{"compound": "VNb2CN2", "space_group": "Amm2", "method": "HSE06", "remark": "doubtful: it includes the strain energy of another functional's geometry", "formation energy [eV per atom]": -0.89}
{"compound": "Sr2Al3Ga5S14", "space_group": "P1, #1", "method": "HSE06", "density [g/cm³]": 2.958, "mean distance to the nearest neighbour [Å]": 2.303, "lattice constant a [Å]": 6.832, "lattice constant b [Å]": 9.894, "lattice constant c [Å]": 9.906, "mean distance from Ga to its 4 nearest neighbours [Å]": 2.284}
{"compound": "RbCdF2Br", "space_group": "P4mm, #99", "method": "PBEsol", "volume [Å³ per atom]": 24.0}
{"compound": "Ta2V2CN", "space_group": "Imm2, #44", "method": "r2SCAN", "formation energy [eV per atom]": -0.65}
{"compound": "BeAg2SiO4", "space_group": "I-4, #82", "method": "DD-r2SCANH", "calculated band gap [eV]": 3.75}
{"compound": "YInO3", "space_group": "Pnma", "system": "-1.5% biaxial strain in the (001) plane", "method": "HSE06", "longest distance from In to its first shell of neighbours [Å]": 2.193, "strain normal to the (001) plane [%]": 1.375}
{"compound": "Ag2O3 (silver(III) oxide)", "space_group": "Fdd2, #43", "system": "-1.5% axial strain in the [001] direction", "method": "r2SCAN+D4+SOC", "energy relative to the unstrained cell [meV/atom]": 0.388, "uniaxial stress, positive in tension [GPa]": -0.654}
{"compound": "Mg5CdZn4Sn2", "space_group": "I4/mmm, #139", "method": "PBEsol", "remark": "without LO-TO splitting", "highest zone-center phonon [cm⁻¹]": 243}
{"compound": "MgLa2", "space_group": "Cmcm, #63", "method": "PET-MAD-S 1.6 (machine-learned potential)", "remark": "doubtful: it relaxed to a cell whose proportions differ from the given one's by over 8%", "formation energy [eV per atom]": -0.09}
{"compound": "LaY4Au", "space_group": "P4/mmm, #123", "method": "HSE06", "remark": "doubtful: it relaxed to a cell whose proportions differ from the given one's by over 8%", "lowest optical phonon at the zone centre (negative if imaginary) [cm⁻¹]": 40.38}
{"compound": "AgCuZnSiSe4", "space_group": "I-4", "method": "LDA", "formation energy [eV per atom]": -0.35}
{"compound": "NbV2Pd3", "space_group": "P4/mmm, #123", "method": "PBEsol", "elastic constant C33 [GPa]": 358.6, "elastic constant C44 [GPa]": 130.9, "Drude plasma energy (mean over directions) [eV]": 5.683, "Drude plasma energy (in the basal plane) [eV]": 5.823, "Drude plasma energy (along c) [eV]": 5.394, "resistivity times mean free path, ρλ (mean over directions) [10⁻¹⁶ Ω m²]": 7.196}
{"compound": "YHfB4", "space_group": "P6/mmm, #191", "system": "periodic 2/2 multilayer", "method": "PBEsol", "resistivity from phonons at 300 K (in the basal plane) [μΩ cm]": 11.16, "resistivity from phonons at 300 K (along c) [μΩ cm]": 19.39, "electron-phonon coupling constant λ": 0.316, "electrons' mean free path at 300 K [nm]": 13.99}
{"compound": "TiVC2", "space_group": "P4/mmm, #123", "method": "PET-OMAD-S (machine-learned potential)", "bulk modulus [GPa]": 254}
{"compound": "RbSnH2", "space_group": "C2", "method": "r2SCAN", "formation energy [eV per atom]": -0.15}
{"compound": "ScInSe2", "space_group": "P63/mmc, #194", "method": "MACE-MPA-0 (machine-learned potential)", "bulk modulus [GPa]": 34}
{"compound": "Mg4ZnS2Se3", "space_group": "Imm2, #44", "method": "r2SCAN", "formation energy [eV per atom]": -1.40}
{"compound": "CsInW2O8", "space_group": "P-3m1", "system": "-2% biaxial strain in the (10-10) plane", "method": "PBEsol", "volume [Å³ per atom]": 19.7}
{"compound": "MgCdSTe", "space_group": "R3m, #160", "method": "PBEsol", "formation energy [eV per atom]": -0.79}
{"compound": "YPdP", "space_group": "P63/mmc", "system": "+3% biaxial strain in the (0001) plane, other dimensions held", "method": "PBEsol", "remark": "doubtful: the average over energy may be far from the value at the Fermi level itself, and can even change the other way", "density of states within about 0.2 eV of the Fermi level [states/eV per atom]": 0.362}
{"compound": "Mg3Zn2O5", "space_group": "R-3m, #166", "method": "HSE06", "remark": "without LO-TO splitting", "highest zone-center phonon [cm⁻¹]": 675}
{"compound": "Zn3InAlSe6", "space_group": "R3, #146", "method": "PBEsol", "bulk modulus [GPa]": 43}
{"compound": "CdTe (cadmium telluride)", "space_group": "R3m, #160", "lab value": "CdTe (F-43m): volume 34.01 Å³/atom (diffraction)", "method": "SevenNet-0+D3(BJ) (machine-learned potential)", "volume [Å³ per atom]": 34.8}
{"compound": "Nb3Al3Si2C4", "space_group": "P-3m1, #164", "method": "PET-OMat-S (machine-learned potential)", "lowest optical phonon at the zone centre (negative if imaginary) [cm⁻¹]": 36.28}
{"compound": "Hg4ZnS2Se3", "space_group": "Imm2, #44", "method": "Stillinger-Weber (force field)", "lowest optical phonon at the zone centre (negative if imaginary) [cm⁻¹]": 43.57}
{"compound": "GaAl2P2As", "space_group": "P3m1, #156", "system": "at 0.5 GPa", "method": "HSE06", "calculated smallest direct gap [eV]": 2.567}
{"compound": "MgHf2In3", "space_group": "P4/mmm", "method": "PBEsol", "volume [Å³ per atom]": 21.2}
{"compound": "SiC", "space_group": "Cmmm", "system": "-0.8% biaxial strain in the (001) plane", "lab value": "unstrained SiC (R3m): volume 10.36 Å³/atom (diffraction)", "method": "r2SCAN+D3(BJ)", "volume [Å³ per atom]": 14.1}
{"compound": "W4V2CN", "space_group": "P-3m1, #164", "system": "fixed Ti4V2CN cell", "method": "PBEsol+DMFT", "largest lasting moment of a d shell in the paramagnet [μB]": 0.512, "largest instantaneous moment of a d shell [μB]": 1.975, "mass enhancement of the quasiparticles": 1.323}
{"compound": "Cd3HgTe4", "space_group": "P-4m2, #115", "method": "PET-OMAD-S (machine-learned potential)", "remark": "without LO-TO splitting", "highest zone-center phonon [cm⁻¹]": 154}
{"compound": "HfZrMoIr", "space_group": "F-43m, #216", "method": "BEEF-vdW", "volume [Å³ per atom]": 18.0}
{"compound": "NbMoRuPt", "space_group": "Pmmm, #47", "method": "HSE12s+SOC", "density of states within about 0.2 eV of the Fermi level [states/eV per atom]": 0.600, "mean Fermi velocity [10⁵ m/s]": 6.678}